{"compound": "Pd2ScHg", "space_group": "Fm-3m", "method": "r2SCAN", "atomic volume [Å³/atom]": 17.5}
{"compound": "L12 Fe₃Pd", "method": "SevenNet-0 (machine-learned potential)", "atomic volume [Å³/atom]": 13.0, "expt.": "volume = 13.91 Å³/atom (diffraction)"}
{"compound": "VNbC₂", "space_group": "R-3m", "method": "PBE", "atomic volume [Å³/atom]": 10.3}
{"compound": "Co₃RuSiGe", "space_group": "Pm", "method": "PBE", "atomic volume [Å³/atom]": 11.8}
{"compound": "CuMgAlAs2", "space_group": "Pmmm", "method": "PBE", "atomic volume [Å³/atom]": 22.6}
{"compound": "Y4P2Se3", "space_group": "P-6m2", "method": "LDA", "atomic volume [Å³/atom]": 25.2}
{"compound": "LaIr₃Ge₂", "space_group": "P6/mmm", "method": "AM05", "atomic volume [Å³/atom]": 17.4}
{"compound": "gamma-TiCu", "system": "[100] axis strained uniaxially by +1.6%", "method": "PBE", "atomic volume [Å³/atom]": 14.5, "expt.": "unstrained TiCu (P4/nmm): volume = 14.22 Å³/atom (diffraction)"}
{"compound": "Te", "space_group": "P3221", "method": "PET-MAD-S 1.6+D3(BJ) (machine-learned potential)", "atomic volume [Å³/atom]": 36.4}
{"compound": "In3AsSb2", "space_group": "P3m1", "method": "PET-OMAD-S (machine-learned potential)", "atomic volume [Å³/atom]": 32.4}
{"compound": "ZrSnTe₄", "space_group": "P3m1", "method": "PBE+D3(BJ)", "atomic volume [Å³/atom]": 30.3}
{"compound": "brookite titania", "space_group": "Pbca", "method": "SevenNet-l3i5+D3(BJ) (machine-learned potential)", "atomic volume [Å³/atom]": 10.8, "expt.": "volume = 10.72 Å³/atom (diffraction)"}
{"compound": "Ru₂PtAgAl₂", "space_group": "P4mm", "method": "SevenNet-0 (machine-learned potential)", "remark": "doubtful: it relaxed to a cell whose proportions differ from the given one's by over 8%", "atomic volume [Å³/atom]": 14.7}
{"compound": "Co₃NiSi₈", "space_group": "Pm-3m", "method": "PBEsol", "atomic volume [Å³/atom]": 12.6}
{"compound": "MoPt₂Si₃", "space_group": "Pmc2₁", "system": "[001] axis strained uniaxially by -1.5%", "method": "PBE", "atomic volume [Å³/atom]": 14.8, "expt.": "unstrained MoPt2Si3 (Pmc21): volume = 14.57 Å³/atom (293 K, diffraction)"}
{"compound": "BaI2", "space_group": "P-62m", "method": "r2SCAN+D3(BJ)", "atomic volume [Å³/atom]": 41.7, "expt.": "BaI2 (Pnma): volume = 42.18 Å³/atom (diffraction)"}
{"compound": "ZrTiO4", "space_group": "I-4m2", "system": "+4.5% biaxial strain in the (001) plane", "method": "AM05", "atomic volume [Å³/atom]": 13.3}
{"compound": "Mn2CoNiP2", "space_group": "R3m", "system": "at 6 GPa", "method": "SevenNet-0 (machine-learned potential)", "atomic volume [Å³/atom]": 12.4}
{"compound": "lead zirconate titanate 50/50", "space_group": "R3m", "method": "SevenNet-l3i5 (machine-learned potential)", "atomic volume [Å³/atom]": 14.0}
{"compound": "Pb₅Se₂Te₃", "space_group": "R-3m", "method": "PET-OMat-S (machine-learned potential)", "atomic volume [Å³/atom]": 33.2}
{"compound": "MgZnSe2", "space_group": "R3m", "system": "+0.5% uniaxial strain along [11-20]", "method": "PET-OMat-S+D3(BJ) (machine-learned potential)", "atomic volume [Å³/atom]": 24.3}
{"compound": "ScGaP2O8", "space_group": "P-4", "method": "r2SCAN", "atomic volume [Å³/atom]": 17.0}
{"compound": "Ti₂ZrMoC₄", "space_group": "C2/m", "method": "PBE", "atomic volume [Å³/atom]": 10.9}
{"compound": "B2 CoAl", "space_group": "Pm-3m", "method": "PBE", "atomic volume [Å³/atom]": 11.6}
{"compound": "Mg2SiO4", "space_group": "I4/mmm", "method": "MACE-MPA-0 (machine-learned potential)", "atomic volume [Å³/atom]": 9.4, "expt.": "Mg2SiO4 (Pnma): volume = 10.37 Å³/atom (295 K, diffraction)"}
{"compound": "Y₂In₃BN₆", "space_group": "Cm", "method": "PBEsol", "atomic volume [Å³/atom]": 14.3}
{"compound": "HfTi₅N₆", "space_group": "C2/m", "method": "RPBE", "atomic volume [Å³/atom]": 10.2}
{"compound": "Ba2TiPbO6", "space_group": "P4/mmm", "method": "r2SCAN", "atomic volume [Å³/atom]": 14.3}
{"compound": "ScZnInO₄", "space_group": "R3m", "system": "biaxially strained by +1% in the (0001) plane", "method": "PBEsol", "atomic volume [Å³/atom]": 12.7}
{"compound": "double perovskite strontium magnesium tungstate", "space_group": "I4/m", "method": "SevenNet-0 (machine-learned potential)", "atomic volume [Å³/atom]": 12.9}
{"compound": "half-Heusler NbCoSb", "space_group": "F-43m", "system": "+0.8% biaxial strain in the (001) plane", "method": "LDA", "atomic volume [Å³/atom]": 16.8}
{"compound": "Pb₂Ti₄O₉F₂", "space_group": "C2/m", "method": "PBEsol", "atomic volume [Å³/atom]": 12.3}